We ran GGA-PBEsol on a (110) slab of B1 BaS (20.2 Å film) and found that its ionization potential (IP) is 3.85 eV. In experiments on BaS (cubic, Fm-3m), the ionisation energy is 4.9 eV (298 K, photoelectric threshold). We ran DFT-LDA on a (110) slab of GaSb (13.2 Å film) and found that its ionization potential (IP) is 4.59 eV. As measured, the (110) surface of GaSb (F-43m) has an ionisation energy of 4.76 eV (single crystal, (110) face, photoelectric threshold). When Ge3La2Pd4Zn3 (space group P6/mmm) is calculated with PET-OMat-S (machine-learned potential), the bulk modulus K is 90 GPa. We ran r2SCAN+D3(BJ)-ATM+SOC on Pt4Te5S3 (space group P3m1) and found that its calculated band-gap energy is 0.00 eV. We ran PBE+D3(BJ) on a free-standing 2D crystal of Se2V (space group P-3m1) (4 layers) (remark: not the ground state) and found that its work function φ is 5.01 eV. In the lab, Se2V (P-3m1) shows a work function of 5 eV (film, 1 layer, 300 K, synchrotron photoemission). We ran r²SCAN on PbZrSe2S (space group Cm) (remark: doubtful: the average over energy may be far from the value at the Fermi level itself, and can even change the other way) and found that its D(E) averaged from about 0.4 eV below to about 0.4 eV above E_F is 0.197 states/eV per atom. When the (11-20) surface of ScAlO3 (space group R3c) (7.6 Å film) is calculated with GGA-PBE, the specific surface energy is 1.42 J m-2. When Rh3Pt (space group Pm-3m) is calculated with PET-OMat-S (machine-learned potential), the alloy formation energy referenced to the Fm-3m phases of platinum and rhodium is -21.02 meV/atom. When the (111) surface of L12 ScIn3 (space group Pm-3m) (7.7 Å film) is calculated with MACE-MPA-0 (machine-learned potential), the specific surface energy is 0.62 J m-2. When a (010) slab of MoNbW (space group Fmm2) (11.3 Å film) is calculated with GGA-PBEsol, the average nearest-neighbor distance is 2.704 Å, the film thickness t from the outermost nuclear positions is 9.070 Å and the min. internuclear distance is 2.669 Å. When a free-standing 2D crystal of BN (space group P-6m2) (1 layer) is calculated with HSE, the electron affinity (EA) is 1.00 eV. Experiment gives BN (cubic, F-43m) an electron affinity of -0.3 eV. When Sn5C4Ge (space group Cm) is calculated with r2SCAN+rVV10, the D(E) averaged from about 0.4 eV below to about 0.4 eV above E_F is 0.159 states/eV per atom.